Calculated properties

HSEsol predicts that tetragonal PbTiO3 (-0.8% axial strain in the [110] direction) has a computed band gap of 2.86 eV.
PBEsol gives alpha-quartz SiO2 (ε_biax = -1.2% in the (0001) plane) a low-frequency dielectric constant of 4.7. In the lab, unstrained SiO2 (quartz, P3121) shows a static permittivity of 4.6 (at 1 kHz).
MACE-MPA-0 (machine-learned potential) predicts that In6AlP7 in I-4m2 has a formation energy from the elements of -0.28 eV/atom.
GLLB-SC gives Si3Ge5 in P-43m a computed smallest valence-to-conduction band gap at the same k-point of 0.756 eV.
PBE+SOC predicts that NaZnP in P4/nmm, #129 (remark: doubtful: it includes the strain energy of another functional's geometry) has a formation energy from the elements of -0.44 eV/atom.
LDA predicts that GaAlSb2 in Cm has a reciprocal of the direction-averaged inverse hole effective mass of 0.121 mₑ.
revPBE predicts that La2YLuO6 in P3m1 (+1.5% uniaxial strain along [11-20]) has a computed band gap of 3.41 eV.
PBE predicts that HfZrMo2O8 in C222 has a net spin moment of 0.29 μ_B/atom.
PBEsol predicts that ZrTi3Si3Ge in Pm, #6 (ε_biax = -0.75% in the (010) plane) has a cell volume per atom of 15.4 A^3/atom.
EAM (force field) gives hcp Ru (at 16 gigapascals) a cell volume per atom of 13.3 A^3/atom. Experiment gives Ru (P63/mmc) at ambient pressure a volume of 13.57 Å³/atom (diffraction).
r2SCAN predicts that SnS in Fm-3m, #225 (fixed PbS cell) has an incompressibility of 41 GPa. In experiments on unstrained SnS (Pnma), the bulk modulus is 38.68 GPa (polycrystal, 97% dense, ultrasonic speeds).
PBE gives Ga5AlAs6 in R3 (+1.2% biaxial strain in the (0001) plane) (remark: doubtful: the gap is so narrow that the bands may be inverted) an electron effective mass of 0.02 mₑ.
r2SCAN gives Fe2O3 in R-3c (+1.5% biaxial strain in the (10-10) plane) a computed band gap of 0.00 eV. In the lab, Fe2O3 (α) shows a band gap of 2.1 eV (approximate, n-type).
PBEsol predicts that TiW6 in Fmmm has a cell volume per atom of 15.8 A^3/atom.
PBE predicts that Ba2PbSnO6 in C2/m has a length of lattice vector a of 10.46 Å, a unit cell dimension b of 6.030 Å, a lattice parameter c of 6.089 Å, a volumetric mass density of 7.399 g/cm3, an average distance from each atom to its closest neighbor of 2.239 Å and a cell angle beta (conventional cell) of 125.5 deg.
PBEsol predicts that 4H-Ge in P63/mmc (-1.5% biaxial strain in the (10-10) plane) (remark: doubtful: the k-mesh, or the interpolation on it, may be too coarse; without LO-TO splitting) has an ω_max(Γ) of 292 cm^-1. Experiment gives Ge (Fd-3m) a highest zone-centre phonon of 300 cm⁻¹ (at room temperature, by Raman spectroscopy, on intrinsic Ge).